First-principles data

With r²SCAN, we obtain for La4RuCu (#65) a density ρ of 5.961 g/cm^3, an average nearest-neighbour interatomic distance of 2.821 Å, a unit-cell parameter a of 9.361 Å, a b of 9.752 Å, a c lattice constant of 4.396 Å and a ⟨d⟩ from the Cu site to its 6 NNs of 2.958 Å.
Calculations on B3AlP3As (#38) (at a pressure of 3 GPa) with HSE12 yield a computed energy gap of 0.71 eV.
With PBEsol, we obtain for Sr2HfO4 (Pbam) a mean atomic volume of 14.6 A^3/atom.
With r2SCAN+D3(BJ), we obtain for WReSe3Te (#156) a mean atomic volume of 21.5 A^3/atom.
Calculations on La2AgCd3 (#187) with PBEsol (remark: without LO-TO splitting) yield a top zone-centre optical mode of 141 cm⁻¹.
With HSE06, we obtain for LaPdGe2Si (#107) (+2% equibiaxial strain in (100)) a mean atomic volume of 19.9 A^3/atom.
With LDA, we obtain for ZnAlInTiO6 (#146) a direction-averaged hole mass m_h (harmonic mean) of 1.700 m₀ and a mixing enthalpy with respect to R3 ZnIn2TiO6 and R3 ZnAl2TiO6 of 27.83 meV/atom.
With GAM, we obtain for YNaOS (#166) a m_e* of 0.43 m₀.
Calculations on AgCo4Sn (#216) with PBEsol yield a lowest Γ-point phonon frequency excluding acoustic modes (imaginary reported as negative) of 117.1 cm⁻¹.
With r²SCAN, we obtain for Ca2SrBr6 (#189) a mean atomic volume of 28.5 A^3/atom.
Calculations on Ru2CuAl (#225) with GAM (remark: without LO-TO splitting) yield a top zone-centre optical mode of 353 cm⁻¹.
With HISS+SOC, we obtain for Hf2WB2 (#127) a DOS within ~0.2 eV of E_F of 0.337 states/eV per atom.
Calculations on Mg3Zn2Te5 (#119) with LDA yield a mean atomic volume of 30.7 A^3/atom.
Calculations on Mg3Cd2O5 (I4/mmm) with PET-OMAD-S (machine-learned potential) yield a lattice thermal conductivity at 300 K, averaged over x, y and z of 5.259 W/(m·K), a lattice thermal conductivity κ_⊥ (normal to c) at 300 K of 6.622 W/(m·K) and a κ_l,avg (300 K, no isotope scattering) of 5.327 W/(m·K).
With r²SCAN, we obtain for Ba3Ti2O7 (#42) (uniaxially strained by -0.75% along [010]) a first-shell Ba bond distance (max.) of 2.959 Å and a mean ε_trans of 0.301 %.
Calculations on LaSeCl (#62) with r2SCAN+D4 yield a mean atomic volume of 25.2 A^3/atom.
When BaAl2O4 (P63) is measured, the optical gap is 6.5 eV (roughly, at 10 K, by ultraviolet excitation spectroscopy, on a powder). With r²SCAN, we obtain for paraelectric barium aluminate (uniaxially strained by +1.5% along [0001]) a computed E_g (direct) of 4.692 eV.
With r2SCAN+D3(BJ), we obtain for Mg2Hg3Zn3Te8 (#156) a computed E_g (direct) of 0.517 eV.
Calculations on strontium metasilicate (#221) with AM05 (remark: without LO-TO splitting) yield a top zone-centre optical mode of 620 cm⁻¹.
Calculations on CdZn6O7 (#160) with PET-OMAD-S (machine-learned potential) yield a mean atomic volume of 12.3 A^3/atom.
Calculations on Ti2CN (#141) with BEEF-vdW yield a DOS within ~0.2 eV of E_F of 0.325 states/eV per atom.
As measured, unstrained FePt3 (Pm-3m) has a volume of 14.42 Å³/atom (diffraction). With PBEsol, we obtain for L12 FePt3 (+0.8% equibiaxial strain in (001)) (remark: not the ground state) a mean atomic volume of 14.5 A^3/atom.
With HSE12s, we obtain for CaLu2AlO (#123) (in the unit cell of CaY2AlO) a DOS within ~0.2 eV of E_F of 0.461 states/eV per atom.
Calculations on sodium tellurate (#121) with r²SCAN yield a m_e* of 0.64 m₀.